Calculated properties

| Formula | Space group | System | observed | Method | Remark | Theoretical energy gap [eV] |
|---|---|---|---|---|---|---|
| BaGd2Se3 | P-3m1 | - | - | LDA | not the ground state | 0.0 |
| SrY₂S₃ | Immm, no. 71 | - | - | r²SCAN-L | - | 0.0 |
| Sn₂Ge₃Se₂Te₃ | Imm2, no. 44 | uniaxial strain ∥ [001]: +3%, transverse dimensions constant | - | r²SCANh | - | 0.5 |
| orthorhombic copper germanate | - | sheared by +1.5% between the [001] and [100] axes | unstrained CuGeO3 (Pmma): optical gap 3.5 eV (roughly, at an unstated temperature, from the absorption edge) | HSE06+D3(BJ) | - | 3.3 |
| RuIrNi₂Cu₈ | I4/mmm, no. 139 | - | - | PBEsol | - | 0.0 |
| VRuPdSi3 | Pmm2 | - | - | HSE06 | - | 0.0 |
| SnGeSSe₃ | P2₁/m, no. 11 | (100) plane strained biaxially by +4.5%, remaining dimensions unchanged | - | LDA | - | 0.2 |
| VSnS₂Se₂ | P3̄m1, no. 164 | - | - | r²SCAN | - | 0.0 |
| lead titanate (PbTiO₃) | P2₁/m, no. 11 | - | - | B1WC | - | 4.1 |
| TiNb15 | Pm-3m | +1.6% biaxial strain in the (110) plane | - | r²SCAN+D3(BJ)-ATM | - | 0.0 |
| Mn₂Ir | C2/m, no. 12 | at 6 GPa | - | LDA | - | 0.0 |
| NiPtAg4Cu10 | Pm | +3% uniaxial strain along [001] | - | rev-vdW-DF2 | - | 0.0 |
| CaBi₂O₆ | P3̄1m, no. 162 | - | - | HSE06 | doubtful: two programs disagree under PBEsol | 2.8 |
| Ba₂SrRu₃O₉ | R3̄m, no. 166 | at 3 GPa | - | OFR2 | - | 0.0 |
| CoPdGe2Si2 | R-3m | - | - | PBEsol | - | 0.0 |
| LaFe₄Al₈ | I4/mmm, no. 139 | - | - | AM05 | - | 0.0 |
| MgAl₂Se₄ | P4̄2m, no. 111 | P4̄2m configuration | - | WC | - | 1.9 |
| In₃GaAl₂Sb₆ | C222, no. 21 | - | - | MS0 | - | 0.5 |
| Ag3ZrSe4 | Pmm2 | - | - | HSE06 | - | 0.0 |
| BaZrPd₂Sb₂ | P3̄m1, no. 164 | biaxially strained by +1.5% in the (0001) plane | - | PBEsol+DMFT | - | 0.0 |
| oxygen (O) | P4₂/mnm, no. 136 | - | - | HSE06+D3(BJ) | - | 4.2 |
| HfZr₅C₆ | P6/mmm, no. 191 | - | - | HISS+SOC | - | 0.0 |
| CaCd | Fd3̄m, no. 227 | - | - | HSE06 | - | 0.0 |
| Ru₂NiCu₂Al₅ | Cm, no. 8 | - | - | HSE06 | - | 0.0 |
| CdMnOS | Pmmn, no. 59 | AFM ↑↓↑↓ | - | PBEsol | - | 0.0 |
| TaNbW₄ | C2/m, no. 12 | - | - | PBEsol | - | 0.0 |
| Sr₂Au₂PAs | P6̄m2, no. 187 | - | - | rSCAN | - | 0.0 |
| C₇H₈Se | P2₁, no. 4 | - | - | HSE06+D3 | - | 4.4 |
| Sc₆AsN₅ | P31m, no. 157 | biaxially strained by +0.5% in the (0001) plane | - | HSE06 | - | 2.7 |
| Ga₂SeTe₂ | Imm2, no. 44 | uniaxial strain ε = +0.75% along [100] | unstrained Ga2SeTe2 (defect zincblende, vacancies without long-range order, F-43m): band gap 1.27 eV (optical transmission and reflectance) | HSE06 | - | 1.9 |
| Zr₃Pt₂S₇Se₃ | P3m1, no. 156 | - | - | r²SCAN0 | - | 1.5 |
| Co₅Pt₂PdNi₂ | P4/mmm, no. 123 | - | - | PBEsol | - | 0.0 |